DFT (r2SCAN) predicts that NaBi2 (Fd-3m) has an a of 9.361 Å, a D_calc of 7.141 g/cm3 and a mean distance to the closest neighbouring atom of 3.500 Å. As measured, unstrained In2Te3 (F-43m) has a density of 5.75 g/cm³. DFT (PBE) gives orthorhombic In2Te3 (Imm2) (uniaxially strained by +2% along [001]) an a of 4.449 Å, a unit cell dimension b of 13.35 Å, a lattice constant c of 6.514 Å, a D_calc of 5.257 g/cm3, a mean distance to the closest neighbouring atom of 2.809 Å and a shortest Te nearest-neighbour distance of 2.767 Å. DFT (PBE) predicts that cubic perovskite CaHfO3 (at a pressure of 6 GPa) has an a of 4.075 Å, a D_calc of 6.543 g/cm3, a mean distance to the closest neighbouring atom of 2.206 Å, a shortest Ca nearest-neighbour distance of 2.881 Å, a distance from Ca to its farthest first-shell neighbor of 2.881 Å and a volume change of -3.308 %. DFT (PBEsol) predicts that IrCo (R-3m) (-2.4% biaxial strain in the (0001) plane) has an a of 2.572 Å, a lattice constant c of 12.57 Å, a D_calc of 17.38 g/cm3, a mean distance to the closest neighbouring atom of 2.567 Å, a shortest Ir nearest-neighbour distance of 2.567 Å and a distance from Ir to its farthest first-shell neighbor of 2.572 Å. r2SCAN+D3(BJ) predicts that HfSnS4 (P-3m1) (-1.6% uniaxial strain along [11-20]) has an a of 3.633 Å, a lattice constant c of 11.85 Å, a D_calc of 5.266 g/cm3, a mean distance to the closest neighbouring atom of 2.539 Å, a shortest S nearest-neighbour distance of 2.529 Å and a distance from S to its farthest first-shell neighbor of 2.571 Å. r2SCAN+rVV10 gives tetragonal MgSnS2 (P4/nmm) (at a pressure of 6 GPa) an a of 4.788 Å, a lattice constant c of 7.325 Å, a D_calc of 4.096 g/cm3, a mean distance to the closest neighbouring atom of 2.554 Å, a shortest Mg nearest-neighbour distance of 2.446 Å and a distance from Mg to its farthest first-shell neighbor of 2.446 Å. PBE+D3(BJ) predicts that WReSe4 (P-6m2) (at 3 GPa) has an a of 3.225 Å, a lattice constant c of 12.41 Å, a D_calc of 10.19 g/cm3, a mean distance to the closest neighbouring atom of 2.522 Å, a shortest W nearest-neighbour distance of 2.524 Å and a distance from W to its farthest first-shell neighbor of 2.524 Å. As measured, LiMgPtSn (F-43m) has a = 6.397 Å (diffraction). DFT (PBEsol) predicts that LiMgPtSn (F-43m) has an a of 6.415 Å, a D_calc of 8.681 g/cm3 and a mean distance to the closest neighbouring atom of 2.778 Å. When unstrained SiC (33R, R3m) is measured, a = 3.08, c = 83.1 Å. When unstrained SiC (4-layer polytype, P63mc) is measured, the density is 3.2 g/cm³ (ceramic, sintered, mixed 4H/6H, powder with 1.69 wt% O). DFT (PBEsol) predicts that 39R-SiC (R3m) (+4.5% biaxial strain in the (0001) plane) has an a of 3.219 Å, a lattice constant c of 97.39 Å, a D_calc of 2.970 g/cm3, a mean distance to the closest neighbouring atom of 1.897 Å, a shortest C nearest-neighbour distance of 1.895 Å and a distance from C to its farthest first-shell neighbor of 1.955 Å. PBE+U gives trigonal Sr3MnTa2O9 (P-3m1) an a of 5.772 Å and a lattice constant c of 7.117 Å. DFT (PBE) gives tetragonal AlNbO4 (P-4m2) an a of 3.403 Å, a lattice constant c of 5.219 Å, a D_calc of 5.052 g/cm3, a mean distance to the closest neighbouring atom of 1.909 Å, a shortest O nearest-neighbour distance of 1.907 Å and a distance from O to its farthest first-shell neighbor of 1.911 Å. DFT (r2SCAN) gives Ti8CN3 (P2/m) an a of 4.966 Å, a unit cell dimension b of 3.055 Å, a lattice constant c of 9.909 Å, a D_calc of 4.827 g/cm3, a mean distance to the closest neighbouring atom of 2.079 Å and a β (conventional cell) of 90.01 deg.